formula; symmetry; system; experimental value; functional; volume [Å³/atom]
molybdenum dinitride; P-6m2; at a pressure of 4 GPa; -; DFT-r2SCAN; 9.4
2H-barium nickelate; -; (0001) plane strained biaxially by +2%; unstrained BaNiO3 (P63/mmc): volume 13.20 Å³/atom (diffraction); rev-vdW-DF2; 14.0
SnWMoS₆; Cm; [010] axis strained uniaxially by +2%; -; SCAN+rVV10; 20.0
Ga2Al2N3As; P3m1; at 10 GPa; -; PET-MAD-S 1.6 (machine-learned potential); 12.4
Bi₂CrAlO₆; R3; -; -; DFT-PBEsol; 11.3
Pt₇Cu; Fm-3m; -; volume 14.77 Å³/atom (diffraction); DFT-PBEsol; 14.6
Ge5Si2C; Cmm2; -; -; rSCAN; 19.0
LiIrSe₂; P-3m1; -; -; DFT (LDA); 17.2